Calculated properties

At the GGA-PBEsol level, hexagonal PdTiGe in #189 (-1% [1-100] uniaxial strain) shows a cell volume per atom of 15.2 Å3/atom. When unstrained PdTiGe (P-62m) is measured, the volume is 15.52 Å³/atom (293 K, diffraction).
According to HSE, tetragonal AuCuSr₄Sb₂ in #123 has a theoretical E_gap of 0.41 eV.
At the optB88-vdW level, TlAuSe in P4/nmm (remark: doubtful: it relaxed to a cell whose proportions differ from the given one's by over 8%) shows a polycrystalline shear modulus in the Voigt-Reuss-Hill approximation of 4.91 GPa, a VRH Young's modulus of 14.12 GPa, an elastic constant C11 of 50.44 GPa, an elastic constant C12 of 26.87 GPa, an elastic constant C13 of 35.67 GPa and an elastic constant C33 of 49.38 GPa.
According to LAK, monoclinic ZnSn₄PbSe₆ in #10 (remark: doubtful: the gap is so narrow that the bands may be crossed or inverted) has a theoretical minimum vertical band gap of 0.065 eV.